Calculated properties

1. wurtzite magnesium telluride (101̄0), 8.0 Å thick film: DFT (PBE) surface formation energy 0.3 J/m^2
2. Sb₄S₃Te₃ in #8, nanosheet, 2L: PBE+D3(BJ) electron effective mass 0.14 m₀
3. InGa₂Al₃Te₆, nanosheet: DFT (r2SCAN) (remark: doubtful) electron affinity χ 3.2 eV
4. CsCl-type cobalt aluminide (110), 10.1 Å thick film: DFT (PBEsol) mean density of states in a window of roughly ±0.2 eV centred on EF 0.630 states/eV per atom
5. Ga₃AlAs₂Sb₂ in #160, neutral As antisite on the Ga site (next to 3 As and 1 Sb), 32-atom supercell, referenced to the pure elements: DFT (PBE) formation energy E_f 1.4 eV
6. vacancy-ordered double perovskite rubidium hexabromostannate (111), 6.1 Å thick film: DFT (r2SCAN) surface formation energy 0.1 J/m^2
7. ZrSeTe in #156: optB86b-vdW (remark: doubtful: it includes the strain energy of another functional's geometry) E_f -1.1 eV atom⁻¹
8. GaAl₃PAs₃ (010) in #8, 6.0 Å thick film: PET-OMAD-S (machine-learned potential) surface formation energy 0.8 J/m^2
9. Si₃C in #160: PET-OMat-S (machine-learned potential) V/N 15 Å³/atom
10. beta-BaZrP₂O₈, Ge-on-P substitution, site fraction 1/6: DFT (PBEsol) net spin magnetisation per cell 1 μB, maximum atom-resolved spin moment 0.406 μB
11. fcc elemental silver (111), 7.2 Å thick film: DFT (r2SCAN) theoretical band-gap energy 0.0 eV; vs experiment: bulk Ag (Fm-3m): band gap 0 eV (a metal, no gap)
12. MgZnO₂ in #123, In-on-Zn substitution, 25% In-doped: DFT (PBE) a-axis length 3.113 Å, c-axis lattice parameter 4.408 Å, doped-site bond distance d_avg, averaged over the 6 nearest neighbours 2.241 Å, volume change per atom 7.714 %
13. CoNiSi2 in Pmm2, Zn substituting for Ni, 25% Zn: DFT (PBE) mean density of states in a window of roughly ±0.4 eV centred on EF 0.340 states/eV per atom, net spin magnetisation per cell 0.000 μB, maximum atom-resolved spin moment 0.000 μB
14. ScAgS₂ (112̄0) in #160, 3.7 Å thick film: DFT (PBE) theoretical band-gap energy 2.0 eV
15. WMoTe₄ in #187, Fe-on-Mo substitution, site fraction 1/4: MACE-MPA-0 (machine-learned potential) (remark: doubtful: it includes the strain energy of another functional's geometry) substitutional energy 1.4 eV
16. Hf2Ti2CN3 in R-3m: DFT (r2SCAN) mean density of states in a window of roughly ±0.2 eV centred on EF 0.332 states/eV per atom
17. PtCuAl in Ima2, (010) surface, 6.5 Å film: DFT (PBE) mean nearest-neighbour distance 2.419 Å, z_max − z_min of the slab's atomic positions 4.737 Å, minimum interatomic distance 2.298 Å
18. titanium monosilicide (010) in #65, 6.3 Å thick film: MACE-MPA-0 (machine-learned potential) surface formation energy 1.2 J/m^2
19. Ge₂Bi₂Te₅ in #8: DFT (PBEsol) a-axis length 13.53 Å, b-axis lattice constant 6.088 Å, c-axis lattice parameter 9.552 Å, crystallographic density Dx 7.110 g/cm3, mean nearest-neighbour distance 2.871 Å, angle between the a and c axes of the conventional cell 134.5 degrees; vs experiment: Ge2Bi2Te5 (trigonal, P-3m1): density 7.244 g/cm³ (from X-ray cell)
20. MgTiN₂ (001) in #62, 7.1 Å thick film: PBE+rVV10L (remark: doubtful: it includes the strain energy of another functional's geometry) surface formation energy 1.6 J/m^2
21. Ge₂SbAsTe₅ in #156, neutral Te-site vacancy (next to 3 Ge and 3 Sb), 36-atom supercell, referenced to the pure elements: DFT-LDA (remark: doubtful: it includes the strain energy of another functional's geometry) formation energy E_f 2.3 eV
22. NaCl-type thallous bromide (001), 16.9 Å thick film: PBE0@PBE E_vac − E_VBM 6.4 eV
23. Sc₃InN₄ in #166, Ge-on-In substitution, site fraction 1/4: PET-OMAD-S (machine-learned potential) substitutional energy 0.4 eV
24. ScAl₂N₃ (0001) in #164, 12.7 Å thick film: DFT (PBEsol) (remark: doubtful: it includes the strain energy of another functional's geometry) surface formation energy 0.9 J/m^2
25. LaNiZnSi in #65: MACE-MPA-0 (machine-learned potential) (remark: without LO-TO splitting) ω_max(Γ) 311 cm-1
26. SnGeSe₂ in #26, nanosheet, 5L: rVV10 (remark: doubtful) cleavage energy Ecl 0.6 J/m^2
27. beta-quartz germanium oxide: revPBE (remark: doubtful: it includes the strain energy of another functional's geometry) E_f -1.2 eV atom⁻¹; vs experiment: GeO2 (phase not stated): formation enthalpy -580 kJ/mol (298 K)
28. LiB₂C₄ (010) in #38, 3.9 Å thick film: DFT (PBEsol) surface formation energy 3.8 J/m^2
29. ZnSb₂ (001) in #205, 16.4 Å thick film: PET-OMat-S (machine-learned potential) surface formation energy 0.2 J/m^2
30. CuPt-ordered InGaSb₂ (112̄0), 9.1 Å thick film: PBE+D3(BJ) theoretical direct band gap 0.782 eV; vs experiment: bulk Ga0.5In0.5Sb (alloy, F-43m): band gap 0.34 eV
31. TiFeCl₆ in #146, nanosheet, layer count 1: rev-vdW-DF2 cleavage energy Ecl 0.2 J/m^2
32. hcp Cd in P63/mmc, (0001) surface, 10.6 Å film: DFT (PBE) work function 3.8 eV; vs experiment: Cd (P63/mmc): work function 4.1 eV (value at 0 K)